Formula; Space group; System; experiment; Functional; V/N [A^3/atom]
cubic MgTe; F-43m, no. 216; ε_[110] = +1.2%, uniaxial; unstrained MgTe (P63mc): volume 32.42 Å³/atom (diffraction); r2SCAN; 33.8
monoclinic ordered InBr0.75Cl0.25; Cm, no. 8; -; -; PBEsol; 29.7
monoclinic In3GaTeS3; Pm, no. 6; -; -; r2SCAN+D3(BJ); 25.0
rhombohedral WSTe; R3m, no. 160; at 4.5 GPa; -; r2SCAN+D3(BJ); 19.9
trigonal LiRhS2; P-3m1, no. 164; -; -; r2SCAN; 15.6
trigonal Al2TaC3; P-3m1, no. 164; -1% isotropic strain within the (10-10) plane; -; MACE-MPA-0 (machine-learned potential); 10.3
SnSb2O6; C2/c; -; -; LDA; 12.6
tetragonal KMgSb; P4/nmm, no. 129; -; volume 31.65 Å³/atom (diffraction); PET-OMat-S+D3(BJ) (machine-learned potential); 30.7
monoclinic Ca4TaNbN6; C2, no. 5; -; -; rVV10; 13.3
Sr6ZrO8; Fm-3m; -; -; PET-OMat-S+D3(BJ) (machine-learned potential); 17.4
monoclinic FrRbCuAgTe2; C2/m, no. 12; -; -; HSEsol; 33.7
SiN2; Pa-3; +1% uniaxial strain along [111]; -; SevenNet-l3i5 (machine-learned potential); 7.6